crystal, space group, case, theory, remark, result, lab value
CsPbFBr2, "P4/mmm, tetragonal", "uniaxial strain ∥ [110]: -2.25%, transverse dimensions constant", DFT (LDA), -, mean distance to the nearest neighbour 2.840 Å; shortest distance from Br to its first shell of neighbours 2.919 Å; longest distance from Br to its first shell of neighbours 2.919 Å, -
Ni3Al4, "C2/m, monoclinic", [001] axis strained uniaxially by +1%, DFT (LDA), -, volume 13.5 Å³/atom, -
diamond (C), -, +0.5% biaxial strain parallel to (111), r2SCAN+D3(BJ), without LO-TO splitting, highest zone-center phonon frequency 1329 cm-1, "unstrained C (diamond, Fd-3m): highest zone-centre phonon 1332 cm⁻¹ (single crystal, T2g, Raman)"
AgInSSe, "Cc, monoclinic", -, mBJ, -, mean electron effective mass 0.18 m_e, -
β-FeB, -, ferromagnetic (010) planes stacked antiferromagnetically, DFT-PBE, -, volume 8.0 Å³/atom, "FeB (Pnma): volume 8.23 Å³/atom (300 K, diffraction)"
MnS, "I-4m2, tetragonal", -2.25% biaxial strain parallel to (001), DFT-PBE, -, lattice constant a 3.824 Å; lattice constant c 5.543 Å; density 3.564 g/cm³; mean distance to the nearest neighbour 2.361 Å; shortest distance from Mn to its first shell of neighbours 2.361 Å; longest distance from Mn to its first shell of neighbours 2.361 Å, "unstrained MnS (α, Fm-3m): density 3.99 g/cm³ (pycnometry)"
NbW, "Cmmm, orthorhombic", [010] axis strained uniaxially by +1.5%, PET-OMat-S (machine-learned potential), -, "energy relative to the unstrained cell 1.768 meV/atom; uniaxial stress, positive in tension 2.266 GPa", -
Ti2CoNiSi2, "Amm2, orthorhombic", +1.5% biaxial strain parallel to (010), DFT-PBEsol, -, "density of states within about 0.4 eV of the Fermi level 0.733 states/eV per atom; energy relative to the unstrained cell 6.103 meV/atom; mean in-plane stress, positive in tension 4.987 GPa", -